Computed values

## SnSi3 [P-4m2]
revTPSS results
V/N: 23.4 Å³ per atom

## MgNi3V4O12 [C2/m]
PBE+U results
V/N: 10.1 Å³ per atom

## SnSiO4 [P2, No. 3], -1% biaxial strain in the (001) plane
rigid-ion Morse (force field) results
V/N: 15.7 Å³ per atom

## Fe3VN [P4/mmm, No. 123]
DFT-PBEsol results
remark: doubtful
V/N: 10.3 Å³ per atom

## calomel (HgCl)
r2SCAN+D3(BJ) results
V/N: 27.2 Å³ per atom
measured: volume = 27.35 Å³/atom (diffraction)

## ZrTiN2 [P4/mmm]
PET-OMAD-S (machine-learned potential) results
V/N: 10.7 Å³ per atom

## WSeS [P-6m2]
PBE+D3(BJ) results
V/N: 18.6 Å³ per atom

## layered hexagonal AlN
PET-OMat-S (machine-learned potential) results
V/N: 9.9 Å³ per atom
measured: AlN (P63mc): volume = 10.43 Å³/atom (diffraction)

## SiTe2 [Ibam]
r2SCAN+rVV10 results
V/N: 34.7 Å³ per atom

## η2-CuAl, started as P-1
DFT (LDA) results
V/N: 13.2 Å³ per atom
measured: volume = 14.03 Å³/atom (diffraction)

## CdAg3 [Pnnm, No. 58], -1% biaxial strain in the (100) plane
DFT-PBEsol results
V/N: 17.2 Å³ per atom

## AlInP2 [P-4m2, No. 115]
DFT-r2SCAN results
V/N: 22.9 Å³ per atom

## rocksalt MnTe
LAK results
remark: not the ground state
V/N: 26.8 Å³ per atom
measured: volume = 26.73 Å³/atom (diffraction)

## Al2NiRu [P4/mmm, No. 123]
DFT-PBE results
V/N: 12.9 Å³ per atom

## AlGa2Sb3 [P3m1, No. 156]
PET-OMat-S (machine-learned potential) results
V/N: 30.1 Å³ per atom

## BaPbO3 [Imma], -1.5% uniaxial strain along [100]
DFT (LDA) results
V/N: 15.3 Å³ per atom
measured: unstrained BaPbO3 (Imma): volume = 15.44 Å³/atom (diffraction)

## In3CuAg2Au9 [P3m1, No. 156]
DFT-PBE results
V/N: 20.7 Å³ per atom

## MoW [R-3m, No. 166]
SCAN results
V/N: 16.0 Å³ per atom

## MoTiSi4 [Amm2, No. 38]
PET-MAD-S 1.6 (machine-learned potential) results
V/N: 13.8 Å³ per atom

## C15 Zn2Hf [Fd-3m, No. 227]
rev-vdW-DF2 results
V/N: 16.1 Å³ per atom
measured: volume = 16.34 Å³/atom (diffraction)

## In3GaSe3S [P3m1], at 2 GPa
DFT (LDA) results
V/N: 25.0 Å³ per atom

## NiCo4Fe [P3m1, No. 156], +1% biaxial strain in the (0001) plane
EAM (force field) results
V/N: 11.3 Å³ per atom

## 2H beta-GaSe
PBE+D3(BJ) results
V/N: 24.6 Å³ per atom
measured: volume = 24.24 Å³/atom (diffraction)

## InV2C [P6_3/mmc, No. 194]
PW91 results
V/N: 13.5 Å³ per atom